DFT results

Formula, Space group, Case, Method, Remark, Result, experiment
Cu2TiTe3, P21/m, -, HSE06+D3(BJ), -, volume 22.1 Å³/atom, Cu2TiTe3 (C2/m): volume 23.34 Å³/atom (diffraction)
La2Rh2PdGe3, Amm2, -, DFT-PBEsol, -, formation energy -0.96 eV/atom, -
In2B2N3As, P3m1, -, rev-vdW-DF2, -, density of states within about 0.2 eV of the Fermi level 0.225 states/eV per atom, -
TaFeP, Pnma, -, PBEsol+DMFT, -, largest lasting moment of a d shell in the paramagnet 0.096 μB; largest instantaneous moment of a d shell 1.659 μB; mass enhancement of the quasiparticles 1.204, -
TaFeAs, P-62m, -, DFT-HSE06, doubtful: it relaxed to a cell whose proportions differ from the given one's by over 8%, lowest optical phonon at the zone centre (negative if imaginary) 65.66 cm⁻¹, -
RbMgLiTe2, I-4m2, -, DFT-PBEsol, -, density 3.965 g/cm³; mean distance to the nearest neighbour 3.014 Å; lattice constant a 4.548 Å; lattice constant c 15.06 Å; mean distance from the Li site to its 8 nearest neighbours 3.009 Å, -
Nb2AlC MAX phase, -, -, DFT-PBEsol, -, formation energy -0.59 eV/atom, -
CCl3F, Pnma, -, HSE06+D3(BJ), doubtful, electron effective mass 3.56 m_e, -
PbVO3, P21/m, -, DFT-HSE06, -, largest spin moment on one atom 1.022 μB, -
Ir2CoNiSi2, P3m1, -, PET-OMat-S (machine-learned potential), -, bulk modulus 238 GPa, -
CdSc2CSn, P4/mmm, -, BLYP, -, bulk modulus 82 GPa, -
ScAuSnS3, Cmcm, -, DFT-HSE06, -, calculated smallest direct gap 1.798 eV, -
ordered In0.75Ga0.25Te0.25Se0.75, R3m, -, TM, doubtful: it includes the strain energy of another functional's geometry, formation energy -0.41 eV/atom, -
ScZr4TiSi4, P4/m, -, DFT-r2SCAN, -, elastic constant C33 210.1 GPa; elastic constant C44 117.0 GPa; Poisson's ratio (Hill average) 0.222; longitudinal speed of sound in a polycrystal 6.998 km/s; transverse speed of sound in a polycrystal 4.183 km/s; elastic Debye temperature 523.6 K, -
SrNb2O6 (strontium metaniobate), Pbcn, -, DFT-PBEsol, -, calculated band gap 3.77 eV, "SrNb2O6 (P21/c): band gap 4.18 eV (powder, UV-vis diffuse reflectance absorption edge)"
monoclinic copper germanium sulphide, Cc, -, DFT-r2SCAN, -, volume 18.3 Å³/atom, -
Nb3GaC2, P63/mmc, -, HSE03, -, density of states within about 0.4 eV of the Fermi level 0.242 states/eV per atom, -
CaCo2Ga2, I4/mmm, -, DFT (LDA), -, density of states within about 0.2 eV of the Fermi level 0.438 states/eV per atom, -
TiNiPtAl, F-43m, -, SOGGA11, -, formation energy -0.85 eV/atom, -
H4SnNBr3, R3, -, MACE-MPA-0 (machine-learned potential), -, volume 23.3 Å³/atom, -
A15 V3Au, Pm-3n, +0.75% biaxial strain in the (111) plane, PET-MAD-S 1.6 (machine-learned potential), -, volume 14.3 Å³/atom, unstrained V3Au (Pm-3m): volume 15.57 Å³/atom (diffraction)
Lu2SeO5, Aem2, on the lattice of Bi2SeO5, r2SCAN+rVV10, doubtful, hole mass (harmonic mean over directions) 2.745 m_e, -
ordered MgTe0.2Se0.8, Immm, -, DFT (LDA), -, hole mass (harmonic mean over directions) 0.427 m_e, -
K2AgAuS2, P-6m2, P-6m2 order with 50% unlike pairs, DFT-PBEsol, -, calculated band gap 0.00 eV, -